Computed values

| Compound | Space group | System | Method | Remark | Result | lab value |
|---|---|---|---|---|---|---|
| Zr2Ti3VO2 | Imm2, no. 44 | -2.4% [010] uniaxial strain | r²SCAN+D3(BJ)+SOC | - | N(E) within ~0.2 eV of EF 0.572 states/eV per atom; E_strained − E_unstrained 6.607 meV/atom; uniaxial normal stress (compression negative) -6.163 GPa | - |
| Ni2CuGa | I-4m2, no. 119 | with the lattice vectors of Ni2CuAl | LDA (VWN) | - | N(E) within ~0.2 eV of EF 0.538 states/eV per atom; mean Fermi speed 4.822 10⁵ m/s; maximum atom-resolved spin moment 0.000 μ_B | - |
| TiCuCoAl | F-43m, no. 216 | with the lattice vectors of TiIrCoAl | LDA | - | N(E) within ~0.2 eV of EF 0.912 states/eV per atom; mean Fermi speed 2.408 10⁵ m/s; maximum atom-resolved spin moment 0.000 μ_B | - |
| B1 zirconium nitride | - | -3% [111] uniaxial strain | PBEsol | - | N(E) within ~0.2 eV of EF 0.312 states/eV per atom; mean Fermi speed 10.33 10⁵ m/s; ħω_p (directional average) 8.826 eV; basal-plane Drude plasma energy ħω_p 8.795 eV; Drude plasma frequency for light polarized along c 8.887 eV; direction-averaged ρλ 6.781 10⁻¹⁶ Ω m² | ZrN (Fm-3m): plasma energy 7.66 eV (film, 295 K, Drude-Lorentz fit to published optical spectra), plasma energy 7.35 eV (film, 295 K, Drude-Lorentz fit to published optical spectra), plasma energy 8.08 eV (film, Drude-Lorentz fit to a published dielectric function) |
| TiPtCu | P4/nmm | on the lattice of TiPtAu | HSE06 | - | N(E) within ~0.2 eV of EF 0.292 states/eV per atom | - |
| CuSi | Immm | - | r²SCAN+SOC | - | N(E) within ~0.2 eV of EF 0.242 states/eV per atom; mean Fermi speed 8.625 10⁵ m/s | - |
| Zr4Ru | I4/m, no. 87 | - | HSE06 | - | N(E) within ~0.2 eV of EF 0.880 states/eV per atom | - |
| manganese disilicide | P4/mmm, no. 123 | - | PBEsol | - | N(E) within ~0.2 eV of EF 0.772 states/eV per atom; mean Fermi speed 2.478 10⁵ m/s; spin polarization around the Fermi energy -33.55 %; G_Hill 102.5 GPa; E_VRH 260.0 GPa; C11 261.6 GPa | - |
| AgCu2I4 | P-42m, no. 111 | biaxially strained by +2.4% in the (001) plane | r²SCAN+SOC | doubtful: the average over energy may be far from the value at the Fermi level itself, and can even change the other way | N(E) within ~0.2 eV of EF 0.708 states/eV per atom | - |
| TiVN | P3m1, no. 156 | - | WC | - | N(E) within ~0.2 eV of EF 0.417 states/eV per atom; mean Fermi speed 2.178 10⁵ m/s | - |
| NiPt3 | Pm-3m | on the lattice of TaPt3 | r²SCAN-L | - | N(E) within ~0.2 eV of EF 1.682 states/eV per atom; mean Fermi speed 2.628 10⁵ m/s; maximum atom-resolved spin moment 0.982 μ_B | - |
| Ta3HfW2 | P4/mmm | - | r²SCAN-L | - | N(E) within ~0.2 eV of EF 1.056 states/eV per atom | - |
| NbAu4 | I4/m, no. 87 | -0.8% [001] uniaxial strain | TM | - | N(E) within ~0.2 eV of EF 0.964 states/eV per atom; E_strained − E_unstrained 0.306 meV/atom; uniaxial normal stress (compression negative) -0.517 GPa | - |
| HfNbZnC | P-3m1 | - | MS-PBEl | - | N(E) within ~0.2 eV of EF 0.609 states/eV per atom | - |
| ordered Nb0.125Ta0.875 | P4/mmm, no. 123 | - | r2SCAN | - | N(E) within ~0.2 eV of EF 1.318 states/eV per atom | - |
| FeCo2PdN | P4/mmm, no. 123 | - | LDA | - | N(E) within ~0.2 eV of EF 1.065 states/eV per atom; spin polarization around the Fermi energy -54.70 %; maximum atom-resolved spin moment 2.544 μ_B | - |